DFT results

formula, space group, system, experiment, functional, result
RbLiCrO4, P31c, "substitutional Cl impurity at the O site (5-fold site), 1 in 24", -, vdW-DF-C09, net spin magnetic moment per cell 1 Bohr magnetons; maximum atom-resolved spin moment 0.805 Bohr magnetons
LiO2 (lithium superoxide), Pbca, -, LiO2 (Fm-3m): volume = 8.59 Å³/atom (diffraction), HSE, V/N 9.5 Å^3/atom
HfTi2Al4, I4/mmm, "(101) surface, 8.3 Å film", -, HSE, DOS near EF (about ±0.2 eV) 0.482 states/eV per atom
Rh3Pt, P63/mmc, -, -, rev-vdW-DF2, DOS near EF (about ±0.2 eV) 1.863 states/eV per atom
HfZrVTe6, R3, -, -, rVV10, ΔHf -0.60 eV per atom
ZnSiSb2, I-42d, "(110) surface, 8.5 Å film", -, HSE, conduction band minimum below the vacuum level 4.40 eV
CeAgAs2, P4/nmm, -, -, GGA-PBEsol, calculated band gap 0.00 eV
MoSi7C8, I-4m2, "substitutional B impurity at the Si site (site 1 of 2), 1 in 14", -, HSE, DOS near EF (about ±0.4 eV) 0.068 states/eV per atom; spin polarisation of the electronic states near the Fermi level 99.85 %; net spin magnetic moment per cell 3 Bohr magnetons; maximum atom-resolved spin moment 0.866 Bohr magnetons